{"formula": "γ-platinum dibismuthide", "xc": "r2SCAN+rVV10", "computed bandgap energy [eV]": 0.00, "experimental value": "band gap = 0 eV (trigonal layered, metallic, no gap)"}